Bi2O2Se (101) in I4/mmm, #139, 3.7 Å film
functional: PBE+D3(BJ)
VBM depth below vacuum: 5.1 eV
measured: Bi2O2Se (I4/mmm): ionisation energy = 5.1 eV (n-type, valence band level)

rhombohedral Al4C3 (11-20), 5.0 Å film
functional: HSE
VBM depth below vacuum: 5.1 eV

Sn2S3Se in Cm, #8, free-standing 2D crystal, 2 layers
functional: r2SCAN+rVV10
remark: doubtful
VBM depth below vacuum: 6.5 eV

InGaPAs (100) in Pmn2_1, #31, 8.3 Å film
functional: HSE06@PBE
VBM depth below vacuum: 5.5 eV

alpha-Ga2O3 in R-3c, (0001) surface, 9.0 Å film
functional: GGA-PBEsol
VBM depth below vacuum: 6.9 eV

PbGeO2 in Pc, sheet, 1 layer
functional: HSE06@PBE
VBM depth below vacuum: 5.3 eV

Cd2SeTe in P3m1, (11-20) surface, 4.4 Å film
functional: GGA-PBE
VBM depth below vacuum: 5.5 eV

GaInAsSb (11-20) in R3m, #160, 6.6 Å film
functional: GGA-PBE
VBM depth below vacuum: 4.8 eV

InAlP2 (100) in Pmn2_1, #31, 4.0 Å film
functional: GGA-PBEsol
VBM depth below vacuum: 5.8 eV

Ge5S2Te3 (010) in Cm, #8, 4.0 Å film
functional: GGA-PBEsol
VBM depth below vacuum: 5.0 eV

B2AsSb in P3m1, (11-20) surface, 3.6 Å film
functional: GGA-PBE
VBM depth below vacuum: 5.2 eV

ZrO2 in C2/m, (100) surface, 19.0 Å film
functional: r²SCAN
VBM depth below vacuum: 7.3 eV

AlCl3 in C2/m, #12, free-standing 2D crystal, 1 layer
functional: PBE+D3(BJ)
VBM depth below vacuum: 7.9 eV

InGaSe2 in Cm, #8, free-standing 2D crystal, 1 layer
functional: HSE06@PBE
remark: doubtful
VBM depth below vacuum: 6.3 eV

CdSb (010) in Pbca, #61, 8.3 Å film
functional: HSE
VBM depth below vacuum: 4.9 eV

In4AlAs2Sb3 (010) in Cm, #8, 8.9 Å film
functional: GGA-PBEsol
VBM depth below vacuum: 4.8 eV

Cd5STe4 (11-20) in R3m, #160, 6.7 Å film
functional: LDA
VBM depth below vacuum: 5.5 eV

orthorhombic tridymite (SiO2) in C222_1, #20, (110)-oriented surface, 13.2 Å film
functional: PBE+D3(BJ)
VBM depth below vacuum: 6.5 eV
measured: SiO2 (amorphous): ionisation energy = 9.4 eV

Ga4AlPAs4 (010) in Cm, #8, 4.0 Å film
functional: HSE06@PBE
VBM depth below vacuum: 5.8 eV

Ga2Al2P3As in Cm, (010) surface, 3.9 Å film
functional: r²SCAN
VBM depth below vacuum: 6.0 eV

diamond-cubic Ge in Fd-3m, (001) surface, 4.3 Å film, hydrogen-capped
functional: RPBE
VBM depth below vacuum: 5.4 eV

alpha-cristobalite-like CO2 in P41212, (100) surface, 10.2 Å film
functional: HSE03
VBM depth below vacuum: 10.6 eV

In3AsSb2 in P3m1, (11-20) surface, 4.5 Å film
functional: GGA-PBE
VBM depth below vacuum: 4.8 eV

rocksalt PbSe (001), 15.5 Å film
functional: GGA-PBE
VBM depth below vacuum: 4.5 eV

AlN, (001) slab, about 8 Å thick
functional: revPBE
VBM depth below vacuum: 4.8 eV

zincblende AlP (110) in F-43m, #216, 17.4 Å film
functional: SCAN
VBM depth below vacuum: 6.0 eV

zinc-blende CdS in F-43m, (110) surface, 6.2 Å film
functional: HSE06@PBE
VBM depth below vacuum: 6.5 eV
measured: CdS (phase not stated): ionisation energy = 6.7 eV (single crystal, (110) face, 1x1 surface)

rutile-type MnF2 (001), 5.0 Å film
functional: WC
remark: not the ground state
VBM depth below vacuum: 4.5 eV

LiInAsCl (11-20) in R3m, #160, 8.4 Å film
functional: PBE+D4
VBM depth below vacuum: 5.2 eV

PbSeO3, free-standing 2D crystal
functional: r²SCAN
VBM depth below vacuum: 6.2 eV

orthorhombic Ta3N5 (001), 5.1 Å film
functional: GGA-PBEsol
VBM depth below vacuum: 5.2 eV
measured: Ta3N5 (orthorhombic, Cmcm): ionisation energy = 6.2 eV (nanostructure, UPS)

rutile-type CrO2 (001), 7.3 Å film
functional: GGA-PBE
VBM depth below vacuum: 6.4 eV